First-principles data

When ordered Sn0.5Ge0.25Si0.25 (space group C2) is calculated with DFT-HSE06, the calculated bandgap is 0.26 eV.
In the lab, bulk TaNO (P21/c) shows a band gap of 2.5 eV (approximate value). We ran HSE06@PBE on the (001) surface of beta-TaNO (space group P21/c) (10.3 Å film) and found that its calculated bandgap is 3.13 eV.
We ran DFT-HSE06 on a sheet of Hf3SnS6Se2 and found that its calculated bandgap is 0.90 eV.
We ran PBE0@PBE on a 2D form of ordered WS1.5Se0.5 (space group C2/m) (1 layer) and found that its calculated bandgap is 3.07 eV.
We ran DFT-PBE on the FeB-type YNi(010) surface (space group Pnma) (4.1 Å film) and found that its calculated bandgap is 0.00 eV.
When the InGa2AsSb2(11-20) surface (space group P3m1) (6.5 Å film) is calculated with PBE+D3(BJ) (remark: doubtful: the gap is so narrow that the bands may be crossed or inverted), the calculated bandgap is 0.11 eV.
We ran PBE0@PBE on a 2D form of CdSnI3Br (space group Cm) (1 layer) and found that its calculated bandgap is 3.27 eV.
Experimentally, CrSiTe3 (R-3) has a band gap of 0.4 eV (layered rhombohedral R-3, single crystal, 300 K, UV-visible absorption). When CrSiTe3 (space group R-3) is calculated with DFT-PBE, the calculated bandgap is 0.58 eV.
When LaI2 (I4/mmm) is measured, the band gap is 0 eV (metallic, no gap). When LaI2 (space group I4/mmm) is calculated with r2SCAN+rVV10, the calculated bandgap is 0.00 eV.
In the lab, ZrO2 (P42/nmc) shows a band gap of 5.8 eV (tetragonal). When ZrO2 (space group P42/nmc) is calculated with PW91, the calculated bandgap is 3.98 eV.
We ran DFT-PBEsol on AgReO4 (space group I41/a) and found that its calculated bandgap is 1.99 eV.
Measurements on bulk V2O5 (Pmmn) find a band gap of 2.3 eV. When a 2D form of alpha-V2O5 (1 layer) is calculated with optB88-vdW, the calculated bandgap is 2.08 eV.
When ReSTe (space group F-43m) is calculated with DFT-HSE06, the calculated bandgap is 0.57 eV.
We ran DFT-PBEsol on the (001) surface of TiSiGe (space group P2/c) (9.0 Å film) and found that its calculated bandgap is 0.00 eV.
We ran DFT-PBEsol on the Bi2O2Se(101) surface (space group I4/mmm) (7.5 Å film) and found that its calculated bandgap is 1.58 eV.
When TiSnS4 (space group F222) is calculated with PBE0, the calculated bandgap is 1.98 eV.